Calculated properties

Hf3N4H2 (space group R-3m), reaction: release_H2 by the RPA on a reaction (on r2SCAN's orbitals, with some energies from r2SCAN) (remark: from its rivals) -> RPA H2 release energy -0.10 eV per molecule
O4TiZr (space group P2/c) by r2SCAN -> rigidity modulus 87 GPa, Young modulus 229 GPa [expt.: O4TiZr (alloy, Pbcn): Young's modulus = 161 GPa (impulse excitation on ceramics of several porosities)]